Computed values

Compound  Symmetry  Case  Functional  Remark  Result  expt.
Au4CoIn2Sn  Pmm2  -  PBEsol  -  density 13.06 g/cm³; mean distance to the nearest neighbour 2.735 Å; lattice constant a 3.297 Å; lattice constant b 4.374 Å; lattice constant c 10.54 Å; mean distance from the Co site to its 7 nearest neighbours 2.770 Å  -
In2AsSb  P-4m2, no. 115  -  LDA  -  elastic constant C44 30.18 GPa; Poisson's ratio (Hill average) 0.308; Vickers hardness (empirical estimate) 3.458 GPa; longitudinal speed of sound in a polycrystal 3.775 km/s; transverse speed of sound in a polycrystal 1.988 km/s; elastic Debye temperature 211.7 K  -
ZnCdSi2O6  R3, no. 146  -  HSE06@PBE  -  calculated band gap 4.77 eV  -
SiSe2  Ibam, no. 72  [001] axis strained uniaxially by -1.2%  r²SCAN+D3(BJ)  -  hole mass (harmonic mean over directions) 1.309 m_e; energy relative to the unstrained cell 1.258 meV/atom; uniaxial stress, positive in tension -1.102 GPa  -
Mo3V3Ta2  Pmm2, no. 25  -  PBE  -  density of states within about 0.2 eV of the Fermi level 1.050 states/eV per atom  -
h-BN  P63/mmc  -  GFN1-xTB (tight binding)  without LO-TO splitting  highest zone-center phonon frequency 1255 cm⁻¹  highest zone-centre phonon 1367 cm⁻¹ (hexagonal, AA' stacking, infrared spectroscopy)
NbTiCSi  R3m, no. 160  -  PBE  -  volume 13.7 Å³ per atom  -
EuO  Fm-3m, no. 225  uniaxial [111] strain of +1%, laterally clamped  PBE+U  doubtful: the result may owe much to the strain of another method's geometry  density of states within about 0.2 eV of the Fermi level 0.127 states/eV per atom; spin polarisation near the Fermi level 99.88 %  -
MnAl  Pm-3m, no. 221  -  LDA  -  density of states at the Fermi level 1.124 states/eV per atom; mean Fermi velocity 2.692 10⁵ m/s; spin polarisation near the Fermi level -82.95 %; largest spin moment on one atom 1.679 μB  MnAl (τ, P4/mmm): ordered moment 1.94 μB (for Mn)
CdPbSSe  P3m1, no. 156  [11-20] axis strained uniaxially by -1%  HSE06@PBE  -  calculated smallest direct gap 1.371 eV  -
MnCdSe2  R-3m, no. 166  [0001] axis strained uniaxially by +1.5%  PBE  -  lattice constant a 3.921 Å; lattice constant c 19.77 Å; density 6.157 g/cm³; mean distance to the nearest neighbour 2.765 Å; shortest distance from Se to its first shell of neighbours 2.728 Å; longest distance from Se to its first shell of neighbours 2.875 Å  -
LaBiAl2O6  R32  -  PBEsol  without LO-TO splitting  highest zone-center phonon frequency 753 cm⁻¹  -
CdHgSSe  Pmm2, no. 25  -  Stillinger-Weber (force field)  -  lowest optical phonon at the zone centre (negative if imaginary) 90.05 cm⁻¹  -
layered Li2MnO3  C2/m  +3% biaxial strain in the (001) plane  MACE-MPA-0 (machine-learned potential)  -  volume 9.1 Å³ per atom  unstrained Li2MnO3 (C2/m): volume 8.24 Å³/atom (diffraction)
Ge4S2SeTe  Pm, no. 6  (001) biaxial strain, ε = -1%  rev-vdW-DF2  doubtful  energy relative to the unstrained cell 1.674 meV/atom  -
SnAuMgLi  F-43m, no. 216  -  r2SCAN  -  lowest optical phonon at the zone centre (negative if imaginary) 102.1 cm⁻¹  -
CsO3Cl  Pmn21, no. 31  +4.5% biaxial strain in (100), no Poisson relaxation  LDA  -  mean electron effective mass 1.41 electron masses  -
IrCo2Ni  P4/mmm  at 4 GPa  WC  -  density of states within about 0.2 eV of the Fermi level 1.518 states/eV per atom; mean Fermi velocity 2.612 10⁵ m/s; spin polarisation near the Fermi level -32.35 %; largest spin moment on one atom 1.492 μB  -
NbMnI6  P-31m, no. 162  -  LDA  -  net magnetic moment 0.50 μB per atom  -
MoWTa2S8  Pmm2, no. 25  -3% biaxial strain in (010), no Poisson relaxation  r²SCAN+D3(BJ)  -  density of states within about 0.4 eV of the Fermi level 0.401 states/eV per atom; energy relative to the unstrained cell 32.22 meV/atom; mean in-plane stress, positive in tension -9.358 GPa  -
MgCaAsI  Pmm2, no. 25  -  MACE-MPA-0 (machine-learned potential)  -  lowest optical phonon at the zone centre (negative if imaginary) 32.55 cm⁻¹  -
Mg7Li  P-6m2, no. 187  -  LDA  -  volume 21.2 Å³ per atom  -
Ni5Al3  Cmmm  -3% biaxial strain in the (001) plane  r²SCAN+rVV10  doubtful: the k-mesh, or the interpolation on it, may be too coarse  density of states within about 0.2 eV of the Fermi level 0.471 states/eV per atom  -
Ga2Hg2Mn  Fmmm, no. 69  (001) biaxial strain, ε = -1.2%  PBE  not the ground state  density of states within about 0.2 eV of the Fermi level 0.467 states/eV per atom; spin polarisation near the Fermi level -67.21 %; largest spin moment on one atom 1.567 μB  -